Simulation summary

- Sc2GeSiO7 (Cm): MACE-MPA-0 (machine-learned potential) (remark: without LO-TO splitting) ω$_{max}$(Γ) 1013 cm-1
- tetragonal AlHfC$_2$ (P4/mmm, No. 123): PBEsol (remark: without LO-TO splitting) ω$_{max}$(Γ) 657 cm-1
- RuNiAl2 (P4/mmm), +1.6% biaxial strain in the (001) plane: MACE-MPA-0 (machine-learned potential) (remark: without LO-TO splitting) ω$_{max}$(Γ) 373 cm-1
- cubic Sn$_3$Ag (Pm$\bar{3}$m, No. 221): PET-MAD-S 1.6 (machine-learned potential) (remark: without LO-TO splitting) ω$_{max}$(Γ) 102 cm-1
- trigonal GaInAs$_2$ (P3m1, No. 156), +1.5% biaxial strain parallel to (11$\bar{2}$0): r2SCAN (remark: without LO-TO splitting) ω$_{max}$(Γ) 238 cm-1
- tetragonal MoWO$_6$ (P4/n, No. 85): SevenNet-l3i5 (machine-learned potential) (remark: without LO-TO splitting) ω$_{max}$(Γ) 975 cm-1
- tetragonal NbLaSr$_2$O$_6$ (P4/mmm, No. 123): MACE-MPA-0 (machine-learned potential) (remark: without LO-TO splitting) ω$_{max}$(Γ) 741 cm-1
- CuPt-ordered AlGaAs$_2$ (R3m, No. 160): GFN1-xTB (tight binding) (remark: without LO-TO splitting) ω$_{max}$(Γ) 322 cm-1
- orthorhombic AlGaPSb (Pmm2, No. 25), fixed GaAlAsSb cell: PBE (remark: without LO-TO splitting) ω$_{max}$(Γ) 341 cm-1
- CoCl2, sheet, -1.5% uniaxial strain along a shortest lattice vector: PW91 (remark: without LO-TO splitting) ω$_{max}$(Γ) 256 cm-1
- orthorhombic CoFeB (Amm2, No. 38): PET-OMat-S (machine-learned potential) (remark: without LO-TO splitting) ω$_{max}$(Γ) 532 cm-1
- beta-TeO$_3$, applied [0001]–[11$\bar{2}$0] shear of +2.25%: MACE-MPA-0+D3(BJ) (machine-learned potential) (remark: without LO-TO splitting) ω$_{max}$(Γ) 772 cm-1
- tiemannite (HgSe): PBE+D3 (remark: without LO-TO splitting) ω$_{max}$(Γ) 128 cm-1; vs expt.: highest zone-centre phonon = 133 cm⁻¹ (90 K, Raman scattering)
- tetragonal ZnMnCa (P4/nmm, No. 129): PET-OMat-S (machine-learned potential) (remark: without LO-TO splitting) ω$_{max}$(Γ) 193 cm-1
- δ-WN (P-6m2), -1.6% uniaxial strain along [1-100]: SevenNet-0 (machine-learned potential) (remark: without LO-TO splitting) ω$_{max}$(Γ) 309 cm-1
- w-BN (P6$_3$mc, No. 186), +3% biaxial strain parallel to (0001): PBE (remark: without LO-TO splitting) ω$_{max}$(Γ) 1078 cm-1; vs expt.: unstrained BN (hexagonal, P63/mmc): highest zone-centre phonon = 1370 cm⁻¹ (Lorentz oscillator parameters from literature infrared data)